First-principles data

YZn2Ga2 (I4/mmm); vdW-DF3-opt2; volume 17.8 Å3/atom
P2O3 (Fdd2); PET-OMat-S (machine-learned potential) (remark: doubtful: it relaxed to a cell whose proportions differ from the given one's by over 8%); volume 17.4 Å3/atom [measured: P2O3 (P21/m): volume = 16.60 Å³/atom (diffraction)]